{"compound": "hexagonal TeS", "space_group": "P63/mmc, #194", "method": "PET-MAD-S 1.6 (machine-learned potential)", "remark": "doubtful: it relaxed to a cell whose proportions differ from the given one's by over 8%", "volume [A^3/atom]": 23.6}
{"compound": "tetragonal Au7Pt", "space_group": "I4/mmm, #139", "method": "PBEsol", "volume [A^3/atom]": 16.7}
{"compound": "Fe2Rh5Ni", "space_group": "I4/mmm", "method": "r2SCAN", "remark": "doubtful", "volume [A^3/atom]": 13.1}
{"compound": "tetragonal Cu4AgAl5", "space_group": "P4/mmm, #123", "system": "+1.2% uniaxial strain along [110]", "method": "HSEsol", "volume [A^3/atom]": 13.7}
{"compound": "Sc4AsSe4", "space_group": "C2/m", "method": "HSE06", "volume [A^3/atom]": 22.3}
{"compound": "LaBiIn2O6", "space_group": "Pmn21", "system": "+1% biaxial strain in the (010) plane", "method": "PBEsol", "volume [A^3/atom]": 13.9}
{"compound": "orthorhombic Au7Cu", "space_group": "Fmmm, #69", "method": "HSE06", "volume [A^3/atom]": 17.0}
{"compound": "tetragonal Mg3BeN2O", "space_group": "P4/mmm, #123", "method": "PBE0", "volume [A^3/atom]": 10.2}
{"compound": "orthorhombic indium antimonate", "space_group": "Cmmm, #65", "method": "LDA", "volume [A^3/atom]": 12.4}
{"compound": "δ-AuSn", "system": "-1.5% uniaxial strain along [0001]", "method": "PET-OMAD-S (machine-learned potential)", "volume [A^3/atom]": 22.4, "lab value": "unstrained AuSn (P63/mmc): volume = 22.35 Å³/atom (diffraction)"}
{"compound": "TiN2", "space_group": "Pnnm", "method": "MACE-MPA-0 (machine-learned potential)", "volume [A^3/atom]": 9.4}
{"compound": "rhombohedral InGa4P4Sb", "space_group": "R3m, #160", "method": "r2SCAN", "volume [A^3/atom]": 22.9}